{"formula": "PbTiO3", "sg": "R3m", "xc": "AM05", "theoretical bandgap [eV]": 2.16}
{"formula": "TiZrSn2O6", "sg": "P4/mmm", "xc": "hybrid DFT (HSE06)", "theoretical Eg^dir [eV]": 2.491}
{"formula": "cubic BaZrO3", "sg": "Pm-3m", "case": "+1.5% biaxial strain in the (001) plane", "xc": "AM05", "theoretical bandgap [eV]": 3.02, "lab value": "unstrained BaZrO3 (cubic perovskite, Pm-3m): band gap 5.3 eV"}
{"formula": "In2CuLiSe4", "sg": "I-4", "case": "-3.6% biaxial strain in the (001) plane, other dimensions held", "xc": "PET-OMAD-S (machine-learned potential)", "lowest ω_opt(Γ) (< 0 if imaginary) [cm-1]": 43.85}
{"formula": "ScIn3O6", "sg": "R3", "case": "+1.6% biaxial strain in the (0001) plane, other dimensions held", "xc": "DFT-PBEsol", "remark": "doubtful", "directionally averaged hole effective mass (harmonic mean) [m0]": 2.133}
{"formula": "CdI2-type CoBr2", "case": "on the lattice of FeBr2", "xc": "DFT (LDA)", "highest spin magnetic moment among all atomic sites [Bohr magnetons]": 2.430, "lab value": "unstrained CoBr2 (P-3m1): ordered moment 2.8 μB (for Co, neutron diffraction)"}
{"formula": "anduoite (RuAs2)", "xc": "PET-MAD-S 1.6 (machine-learned potential)", "K0 [GPa]": 145}
{"formula": "TiHf3S8", "case": "two-dimensional structure, -1% biaxial strain in its plane", "xc": "MACE-MPA-0+D3(BJ) (machine-learned potential)", "strain energy [meV atom⁻¹]": 2.552, "mean in-plane 2D stress (positive = tensile) [N/m]": -1.147}
{"formula": "ZrMgN2", "sg": "R-3m", "xc": "MACE-MPA-0 (machine-learned potential)", "formation energy from the elements [eV per atom]": -1.37}
{"formula": "AlScIn2O6", "sg": "P-6m2", "xc": "DFT (LDA)", "remark": "doubtful", "directionally averaged hole effective mass (harmonic mean) [m0]": 2.442}
{"formula": "GeSiCSn", "sg": "Cm", "case": "+0.75% biaxial strain in the (001) plane", "xc": "DFT (r2SCAN)", "theoretical bandgap [eV]": 0.00}
{"formula": "Ge5Si3C2", "sg": "R3m", "case": "-3% biaxial strain in the (0001) plane", "xc": "DFT-PBEsol", "a [Å]": 3.515, "lattice parameter c [Å]": 46.39, "ρ [g/cc]": 4.732, "⟨dNN⟩ [Å]": 2.138, "distance from silicon to the closest atom in its first coordination shell [Å]": 2.093, "maximum distance from Si to its first-shell neighbors [Å]": 2.405}